First-principles data

AlGaIn₂N₄ in I-4 by HSEsol -> computed energy gap 1.88 eV
TiZrNb₂O₈ in Pm by PBE+U -> computed energy gap 0.00 eV
La₂GeBr₂ in R-3m, freestanding sheet, 3-layer stack by DFT-LDA -> computed energy gap 0.38 eV
(10-10)-oriented wurtzite BN surface, 8.8 Å thick film by DFT (r2SCAN) -> computed energy gap 4.31 eV; vs measured: bulk BN (hexagonal, P63/mmc): band gap 5.8 eV (298 K)
RbBH4, (001) film, about 10 Å thick (on the ordered crystal's own axes) by hybrid DFT (HSE06) -> computed energy gap 6.72 eV
(11-20)-oriented CoMn surface in P-6m2, 4.9 Å thick film by DFT-LDA (remark: doubtful) -> computed energy gap 0.00 eV
(010)-oriented Sc₂InBN₄ surface in Cm, 6.9 Å thick film by DFT (PBE) (remark: doubtful: the cells may differ in a second way, such as a distortion that only some of them made, so their differences needn't come from the stated change) -> computed energy gap 1.46 eV
InSc₂N₃ in P-3m1 by DFT (PBEsol) -> computed energy gap 0.97 eV
(010)-oriented Ga₄InP₅ surface in Cm, 7.8 Å thick film by HSE06@PBE -> computed energy gap 1.94 eV
(100)-oriented TiCdCu₂S₄ surface in I-42m, 10.9 Å thick film by DFT (PBEsol) -> computed energy gap 0.75 eV
HfSiO4 in I41/amd by DFT (PBE) -> computed energy gap 5.40 eV; vs measured: HfSiO4 (amorphous): band gap 6.0 eV
(100)-oriented orthorhombic RuB₂ surface, 8.6 Å thick film by DFT (PBEsol) -> computed energy gap 0.00 eV; vs measured: bulk RuB2 (Pmmn): band gap 0 eV (a metal, no gap)
AlGa₂N₃ in P3m1 by PBE0@PBE -> computed energy gap 4.29 eV; vs measured: AlGa2N3 (alloy, P63mc): band gap 4.09 eV (film, photoluminescence peak)
(11-20)-oriented rhombohedral GeTe surface, 6.2 Å thick film by HSE06@PBE -> computed energy gap 0.79 eV; vs measured: bulk GeTe (R3m): optical gap 0.8 eV (crystalline, approximate absorption edge, probably Burstein-shifted above the true gap)
(11-20)-oriented NbTiC surface in P3m1, 7.7 Å thick film by DFT (PBE) -> computed energy gap 0.00 eV
SnSiGe₄N₈ in C2/m by HSE06@PBE -> computed energy gap 2.71 eV